Simulation summary

Task: estimate the rev-vdW-DF2 result for rhombohedral PbGaS (space group R-3m).
Answer: volume per atom 25.6 Å³/atom

Task: estimate the vdW-DF-cx result for ZnSnO3 (space group Amm2).
Answer: volume per atom 16.7 Å³/atom

Q: What does r2SCAN+rVV10 give for cubic HgCaNaSb (space group F-43m)?
A: The volume per atom is 26.6 Å³/atom.

Q: What does DFT-LDA give for orthorhombic Al4N3P (space group Pmm2)?
A: The volume per atom is 12.0 Å³/atom.

Q: What does hybrid DFT (HSE06) give for orthorhombic Al2IrRu2Ti (space group Cmmm)?
A: The volume per atom is 13.6 Å³/atom.

Task: estimate the hybrid DFT (HSE06) result for BaTa2O6 (space group Pbam).
Answer: volume per atom 13.9 Å³/atom

Task: estimate the PET-OMat-S (machine-learned potential) result for tetragonal CdBe4Te5 (space group I-4m2) (-0.8% [001] uniaxial strain).
Answer: volume per atom 25.0 Å³/atom

Q: What does SG4 give for orthorhombic AlB2N3 (space group Imm2) (under an applied pressure of 5 GPa)?
A: The volume per atom is 7.1 Å³/atom.

Task: estimate the hybrid DFT (HSE06) result for Cu3Au-type SnNi3.
Answer: volume per atom 12.5 Å³/atom
As measured, SnNi3 (Pm-3m) has a volume of 13.03 Å³/atom (diffraction).

Q: What does DFT-LDA give for orthorhombic AlGaInAs3 (space group Imm2)?
A: The volume per atom is 23.9 Å³/atom.

Q: What does DFT (r2SCAN) give for rhombohedral LiNaRbP (space group R3m)?
A: The volume per atom is 28.5 Å³/atom.

Task: estimate the OFR2 result for hexagonal Mn2Ge (space group P63/mmc) (+1% biaxial strain parallel to (0001)).
Answer: volume per atom 12.6 Å³/atom

Task: estimate the DFT (r2SCAN) result for L11 AgPd (space group R-3m).
Answer: volume per atom 16.1 Å³/atom

Q: What does MACE-MPA-0 (machine-learned potential) give for PbSn5S6 (space group C2/m)?
A: The volume per atom is 25.5 Å³/atom.

Task: estimate the hybrid DFT (HSE06) result for orthorhombic ZnBaO2 (space group Cmcm) (-0.5% biaxial strain parallel to (001)).
Answer: volume per atom 15.5 Å³/atom
Experiment gives unstrained ZnBaO2 (P3121) a volume of 17.00 Å³/atom (diffraction).

Q: What does MACE-MPA-0 (machine-learned potential) give for tetragonal AgY2Cd (space group P4/mmm) (-1.2% biaxial strain parallel to (001))?
A: The volume per atom is 25.1 Å³/atom.

Q: What does r2SCAN+rVV10 give for hexagonal Ni2Ge (space group P63/mmc)?
A: The volume per atom is 11.4 Å³/atom.

Task: estimate the DFT (PBEsol) result for monoclinic La3SbBiAs (space group C2/c) (under an applied pressure of 1.5 GPa).
Answer: volume per atom 31.6 Å³/atom

Task: estimate the mBEEF result for WSTe (space group F-43m).
Answer: volume per atom 22.4 Å³/atom

Task: estimate the PET-OMat-S (machine-learned potential) result for trigonal Al2Ga2N3P (space group P3m1) (+0.8% biaxial strain parallel to (0001)).
Answer: volume per atom 13.2 Å³/atom

Task: estimate the r2SCAN+D3(BJ) result for B1 ZrN.
Answer: volume per atom 11.9 Å³/atom
Experiment gives ZrN (Fm-3m) a volume of 11.99 Å³/atom (diffraction).

Q: What does MACE-MPA-0 (machine-learned potential) give for hexagonal Mg5Y (space group P6/mmm)?
A: The volume per atom is 25.4 Å³/atom.

Task: estimate the hybrid DFT (HSE06) result for orthorhombic Rh5Ta3 (space group Cmmm) (+1.6% biaxial strain parallel to (001)).
Answer: volume per atom 15.3 Å³/atom

Task: estimate the DFT (r2SCAN) result for monoclinic NbHfSi4C6 (space group Cm).
Answer: volume per atom 11.8 Å³/atom